Simulation summary

Measurements on Mg2Ni (P6222) find a = 5.212, c = 13.247 Å (hexagonal) and a density of 3.46 g/cm³ (Mg2Ni type).
Q: What does DFT-r2SCAN give for hexagonal Mg$_{2}$Ni?
A: The cell length a is 5.146 angstrom, the lattice parameter c is 13.06 angstrom, the theoretical density is 3.569 g cm⁻³, the mean nearest-neighbour (NN) spacing is 2.618 angstrom, the shortest center-to-vertex distance in the Mg coordination polyhedron is 2.624 angstrom and the longest Mg bond length in the first coordination shell is 3.351 angstrom.

Task: estimate the DFT-r2SCAN result for Cu$_{2}$CdSnSeTe$_{3}$ [Ama2, #40].
Answer: cell length a 8.719 angstrom, unit-cell edge length b 8.697 angstrom, lattice parameter c 12.17 angstrom, theoretical density 5.904 g cm⁻³ and mean nearest-neighbour (NN) spacing 2.562 angstrom

Task: estimate the DFT-r2SCAN result for Sn$_{4}$Ge$_{2}$S$_{3}$Te$_{3}$ [P2/m, #10] (at 1.5 GPa).
Answer: cell length a 7.302 angstrom, unit-cell edge length b 4.150 angstrom, lattice parameter c 10.47 angstrom, theoretical density 5.752 g cm⁻³, mean nearest-neighbour (NN) spacing 2.816 angstrom and shortest center-to-vertex distance in the S coordination polyhedron 2.682 angstrom

Task: estimate the DFT-HSE06 result for ThZrTiO$_{6}$ [Cm, #8].
Answer: cell length a 10.25 angstrom, unit-cell edge length b 3.889 angstrom, lattice parameter c 7.131 angstrom, theoretical density 6.284 g cm⁻³, mean nearest-neighbour (NN) spacing 1.992 angstrom and interaxial angle β in the conventional cell 119.8 °

Q: What does r2SCAN+D3(BJ) give for NbW$_{2}$S$_{3}$Se$_{3}$ [P3m1, #156]?
A: The cell length a is 3.286 angstrom, the lattice parameter c is 18.86 angstrom, the theoretical density is 7.473 g cm⁻³ and the mean nearest-neighbour (NN) spacing is 2.469 angstrom.

Experimentally, C18H4F4N4S4 (P-1) has a = 3.855, b = 6.64, c = 16.61 Å (single crystal, single-crystal X-ray diffraction, on the paper's own axes).
Task: estimate the HSE06+D3 result for C$_{18}$H$_{4}$F$_{4}$N$_{4}$S$_{4}$ [P$\bar{1}$, #2] (at 2 GPa).
Answer: cell length a 5.601 angstrom, unit-cell edge length b 7.813 angstrom, lattice parameter c 9.136 angstrom, theoretical density 2.100 g cm⁻³, mean nearest-neighbour (NN) spacing 1.316 angstrom and avg. 1NN shell distance (F site) 1.338 angstrom

Task: estimate the DFT-r2SCAN result for Pt6AgAu [P4/mmm] (+1.5% biaxial strain in the (001) plane).
Answer: cell length a 4.046 angstrom, lattice parameter c 7.759 angstrom, theoretical density 19.29 g cm⁻³, mean nearest-neighbour (NN) spacing 2.799 angstrom, shortest center-to-vertex distance in the Pt coordination polyhedron 2.795 angstrom and longest Pt bond length in the first coordination shell 2.861 angstrom

Experiment gives HCl (cubic, Fm-3m) at ambient pressure a density of 1.48 g/cm³ (98.36 K).
Q: What does r2SCAN+rVV10 give for HCl [Fm$\bar{3}$m, #225] (at 1.5 GPa)?
A: The cell length a is 4.466 angstrom, the theoretical density is 2.718 g cm⁻³ and the mean nearest-neighbour (NN) spacing is 2.233 angstrom.

Q: What does DFT-PBEsol give for Mn$_{5}$FePt$_{2}$Ni$_{8}$ [P$\bar{1}$, #2]?
A: The cell length a is 4.374 angstrom, the unit-cell edge length b is 6.741 angstrom, the lattice parameter c is 6.757 angstrom, the theoretical density is 10.56 g cm⁻³, the mean nearest-neighbour (NN) spacing is 2.479 angstrom and the shortest center-to-vertex distance in the Ni coordination polyhedron is 2.454 angstrom.

Task: estimate the DFT-HSE06 result for CaZn$_{2}$O$_{3}$ [Immm, #71] (at 10 GPa).
Answer: cell length a 3.069 angstrom, unit-cell edge length b 4.147 angstrom, lattice parameter c 10.21 angstrom, theoretical density 5.594 g cm⁻³, mean nearest-neighbour (NN) spacing 2.032 angstrom and shortest center-to-vertex distance in the O coordination polyhedron 1.910 angstrom

Task: estimate the r2SCAN+rVV10 result for TiSn$_{3}$S$_{4}$Se$_{4}$ [Pm, #6] (+1.5% uniaxial strain along [010]).
Answer: cell length a 6.425 angstrom, unit-cell edge length b 3.737 angstrom, lattice parameter c 12.13 angstrom, theoretical density 4.837 g cm⁻³, mean nearest-neighbour (NN) spacing 2.577 angstrom and shortest center-to-vertex distance in the Ti coordination polyhedron 2.429 angstrom

Measurements on ZnSe (P63mc) find a = 4.01, c = 6.54 Å (wurtzite) and a density of 5.26 g/cm³ (wurtzite, 300 K).
Task: estimate the DFT-HSE06 result for wurtzite ZnSe.
Answer: cell length a 4.026 angstrom, lattice parameter c 6.605 angstrom, theoretical density 5.170 g cm⁻³, mean nearest-neighbour (NN) spacing 2.468 angstrom, shortest center-to-vertex distance in the Se coordination polyhedron 2.468 angstrom and longest Se bond length in the first coordination shell 2.473 angstrom

Q: What does DFT-r2SCAN give for YScC$_{3}$N$_{6}$ [Cm, #8]?
A: The cell length a is 13.93 angstrom, the unit-cell edge length b is 3.661 angstrom, the lattice parameter c is 5.146 angstrom, the theoretical density is 3.229 g cm⁻³, the mean nearest-neighbour (NN) spacing is 1.412 angstrom and the interaxial angle β in the conventional cell is 95.61 °.

Task: estimate the DFT-r2SCAN result for Mg4TeSeS10 [P-1, triclinic] (P = 1 GPa).
Answer: cell length a 6.542 angstrom, unit-cell edge length b 6.767 angstrom, lattice parameter c 8.729 angstrom, theoretical density 3.116 g cm⁻³, mean nearest-neighbour (NN) spacing 2.352 angstrom and shortest center-to-vertex distance in the Mg coordination polyhedron 2.454 angstrom

Task: estimate the DFT-PBEsol result for Ag$_{3}$ZrSe$_{4}$ [Fmm2, #42].
Answer: cell length a 8.340 angstrom, unit-cell edge length b 8.376 angstrom, lattice parameter c 12.05 angstrom, theoretical density 5.766 g cm⁻³ and mean nearest-neighbour (NN) spacing 2.555 angstrom

Task: estimate the DFT-PBEsol result for Fe$_{2}$Rh$_{8}$Zn$_{2}$SnPb$_{3}$ [I4/mmm, #139] (+0.8% uniaxial strain along [001]).
Answer: cell length a 5.923 angstrom, lattice parameter c 13.94 angstrom, theoretical density 12.27 g cm⁻³, mean nearest-neighbour (NN) spacing 2.707 angstrom, shortest center-to-vertex distance in the Pb coordination polyhedron 2.731 angstrom and longest Pb bond length in the first coordination shell 2.961 angstrom

Q: What does DFT-r2SCAN give for K$_{3}$MnCl$_{5}$ [I4/mcm, #140] (spins ferromagnetic)?
A: The cell length a is 8.418 angstrom, the lattice parameter c is 14.34 angstrom, the theoretical density is 2.285 g cm⁻³ and the mean nearest-neighbour (NN) spacing is 2.721 angstrom.

Q: What does DFT-HSE06 give for ZnIn4P4Se [R3m]?
A: The cell length a is 4.153 angstrom, the lattice parameter c is 50.72 angstrom, the theoretical density is 4.783 g cm⁻³, the mean nearest-neighbour (NN) spacing is 2.500 angstrom, the shortest center-to-vertex distance in the Zn coordination polyhedron is 2.335 angstrom and the longest Zn bond length in the first coordination shell is 2.553 angstrom.

Q: What does DFT-r2SCAN give for Rb2Cd2AsBi [P4mm]?
A: The cell length a is 4.812 angstrom, the lattice parameter c is 8.529 angstrom, the theoretical density is 5.715 g cm⁻³ and the mean nearest-neighbour (NN) spacing is 3.148 angstrom.

Task: estimate the DFT-PBEsol result for 2H-LiTaS$_{2}$.
Answer: cell length a 3.316 angstrom, lattice parameter c 12.84 angstrom, theoretical density 6.849 g cm⁻³ and mean nearest-neighbour (NN) spacing 2.486 angstrom

Task: estimate the DFT-HSE06 result for ZnGa2S2TeSe [P1].
Answer: cell length a 5.578 angstrom, unit-cell edge length b 5.601 angstrom, lattice parameter c 6.591 angstrom, theoretical density 4.620 g cm⁻³ and mean nearest-neighbour (NN) spacing 2.370 angstrom

Q: What does DFT-HSE06 give for CdCoF$_{5}$ [Immm, #71] (spins ferromagnetic)?
A: The cell length a is 3.826 angstrom, the unit-cell edge length b is 6.551 angstrom, the lattice parameter c is 8.049 angstrom, the theoretical density is 4.385 g cm⁻³ and the mean nearest-neighbour (NN) spacing is 1.931 angstrom.

Q: What does DFT-r2SCAN give for Ni$_{7}$GaAs$_{2}$ [I4/mmm, #139] (+2% biaxial strain in the (001) plane)?
A: The cell length a is 3.706 angstrom, the lattice parameter c is 18.12 angstrom, the theoretical density is 8.411 g cm⁻³, the mean nearest-neighbour (NN) spacing is 2.364 angstrom, the shortest center-to-vertex distance in the Ga coordination polyhedron is 2.497 angstrom and the longest Ga bond length in the first coordination shell is 2.620 angstrom.

In experiments on InTaO4 (P2/c), a = 4.832 Å (powder XRD, on the paper's own axes).
Task: estimate the DFT-HSE06 result for wolframite-type InTaO$_{4}$.
Answer: cell length a 4.840 angstrom, unit-cell edge length b 5.803 angstrom, lattice parameter c 5.168 angstrom, theoretical density 8.233 g cm⁻³ and mean nearest-neighbour (NN) spacing 1.962 angstrom

Q: What does DFT-HSE06 give for Rb$_{2}$TiWN$_{4}$ [I$\bar{4}$, #82] (+1% biaxial strain in the (001) plane)?
A: The cell length a is 5.982 angstrom, the lattice parameter c is 8.429 angstrom, the theoretical density is 5.050 g cm⁻³, the mean nearest-neighbour (NN) spacing is 2.186 angstrom, the shortest center-to-vertex distance in the W coordination polyhedron is 1.853 angstrom and the longest W bond length in the first coordination shell is 1.853 angstrom.

Q: What does r2SCAN+D3(BJ) give for C9H6FeO8 [P-1] (at 0.5 GPa)?
A: The cell length a is 6.204 angstrom, the unit-cell edge length b is 8.700 angstrom, the lattice parameter c is 10.42 angstrom, the theoretical density is 1.875 g cm⁻³, the mean nearest-neighbour (NN) spacing is 1.174 angstrom and the shortest center-to-vertex distance in the C coordination polyhedron is 1.084 angstrom.

Task: estimate the DFT-PBEsol result for Fe6Al2GaB6 [C2/m].
Answer: cell length a 6.309 angstrom, unit-cell edge length b 10.97 angstrom, lattice parameter c 4.031 angstrom, theoretical density 6.507 g cm⁻³, mean nearest-neighbour (NN) spacing 1.993 angstrom and interaxial angle β in the conventional cell 106.6 °

Experimentally, Nb12O29 (C2/m) has a = 20.717 Å (diffraction, on the paper's own axes).
Q: What does DFT-r2SCAN give for Nb$_{12}$O$_{29}$ [C2/m, #12]?
A: The cell length a is 20.82 angstrom, the unit-cell edge length b is 3.816 angstrom, the lattice parameter c is 15.76 angstrom, the theoretical density is 4.553 g cm⁻³, the mean nearest-neighbour (NN) spacing is 1.866 angstrom and the interaxial angle β in the conventional cell is 113.1 °.

In the lab, CoSi2 (C1, Fm-3m) shows a density of 4.98 g/cm³.
Task: estimate the DFT-r2SCAN result for CoSi$_{2}$ [I4/mcm, #140].
Answer: cell length a 5.436 angstrom, lattice parameter c 4.802 angstrom, theoretical density 5.388 g cm⁻³, mean nearest-neighbour (NN) spacing 2.373 angstrom and smallest separation between any cobalt atom and another atom 2.373 angstrom

Task: estimate the DFT-HSE06 result for Ba3SnO4 [Amm2] (remark: doubtful: two programs disagree under PBEsol).
Answer: cell length a 5.236 angstrom

Task: estimate the DFT-PBEsol result for VMn2Al5 [I4/mmm].
Answer: cell length a 3.814 angstrom, lattice parameter c 14.96 angstrom, theoretical density 4.513 g cm⁻³ and mean nearest-neighbour (NN) spacing 2.570 angstrom

Task: estimate the rVV10 result for TaSn$_{2}$S$_{4}$Se$_{2}$ [C2/m, #12].
Answer: cell length a 13.57 angstrom, unit-cell edge length b 3.667 angstrom, lattice parameter c 8.920 angstrom, theoretical density 5.374 g cm⁻³, mean nearest-neighbour (NN) spacing 2.577 angstrom and interaxial angle β in the conventional cell 101.1 °